1. Tb2Pt3Al5 (Cmc2_1): r2SCAN meta-GGA volume per atom 18.1 Å³ per atom
2. CaCo2Si2 (I4/mmm): r2SCAN meta-GGA volume per atom 14.8 Å³ per atom
3. BaIn (Cmcm): r²SCAN+rVV10 volume per atom 35.4 Å³ per atom
4. CaCu5-type LaCu5: r2SCAN meta-GGA volume per atom 15.5 Å³ per atom
5. Ca2PrRh (Cmcm): r2SCAN meta-GGA volume per atom 30.9 Å³ per atom
6. chalcopyrite MgSnAs2: r2SCAN meta-GGA volume per atom 27.7 Å³ per atom
7. MgZr3Co8 (R3m): r2SCAN meta-GGA volume per atom 13.7 Å³ per atom
8. Li2CuSn2 (I41/amd): r²SCAN+rVV10 volume per atom 18.6 Å³ per atom
9. DyNi3Be2 (P6/mmm): r2SCAN meta-GGA volume per atom 12.1 Å³ per atom
10. Gd3Si2O8Br (Ima2): r2SCAN meta-GGA volume per atom 14.2 Å³ per atom
11. SrNiN (P4_2/mmc): r2SCAN meta-GGA volume per atom 16.5 Å³ per atom
12. B20 ruthenium monosilicide: r2SCAN meta-GGA volume per atom 13.0 Å³ per atom
13. LiTiSi2O6 pyroxene: r2SCAN meta-GGA volume per atom 10.6 Å³ per atom
14. defect chalcopyrite HgIn2Te4 (I-4): r²SCAN+rVV10 volume per atom 35.1 Å³ per atom; vs experimental value: volume 33.81 Å³/atom (diffraction)
15. Ho2Mn2C3 (C2/m): r2SCAN meta-GGA volume per atom 13.1 Å³ per atom
16. KAg3Al2 (Cmcm): r2SCAN meta-GGA volume per atom 22.3 Å³ per atom
17. HfZr4C4 (I4/m): r2SCAN meta-GGA volume per atom 14.5 Å³ per atom
18. Sr4Ta25O40 (P2/m): r2SCAN meta-GGA volume per atom 12.7 Å³ per atom
19. AlPSe2S2 (C2): r²SCAN+rVV10 volume per atom 26.3 Å³ per atom
20. Fe2Rh5Ge (P4/mmm): r2SCAN meta-GGA volume per atom 13.5 Å³ per atom
21. ZrSi2O6 (C2/c): HSE06 hybrid DFT volume per atom 12.9 Å³ per atom
22. rhombohedral CaC6: r2SCAN meta-GGA volume per atom 10.3 Å³ per atom
23. C14 ScFe2 (P6_3/mmc): r2SCAN meta-GGA volume per atom 14.6 Å³ per atom; vs experimental value: ScFe2 (Fd-3m): volume 14.53 Å³/atom (diffraction)
24. Sc2InN (P6_3/mmc): r2SCAN meta-GGA volume per atom 17.2 Å³ per atom
25. ThAsSe (P4/nmm): r²SCAN+rVV10 volume per atom 24.1 Å³ per atom
26. BaSrDy4O8 (Pmc2_1): PBE0 volume per atom 15.1 Å³ per atom
27. Zr2Co2Pb (P4/mbm): r2SCAN meta-GGA volume per atom 17.9 Å³ per atom
28. Cu4CdZnSn2S8 (P-42m): r²SCAN+rVV10 volume per atom 20.2 Å³ per atom
29. Bi2GeSe4 (R3m): r²SCAN+rVV10 volume per atom 27.3 Å³ per atom
30. Rh4GeSb3 (Pm): r2SCAN meta-GGA volume per atom 17.8 Å³ per atom
31. K2LiBO3 (C2): r2SCAN meta-GGA volume per atom 13.5 Å³ per atom; vs experimental value: volume 13.66 Å³/atom (diffraction)
32. CdInAlSe4 (I-4): r²SCAN+rVV10 volume per atom 27.3 Å³ per atom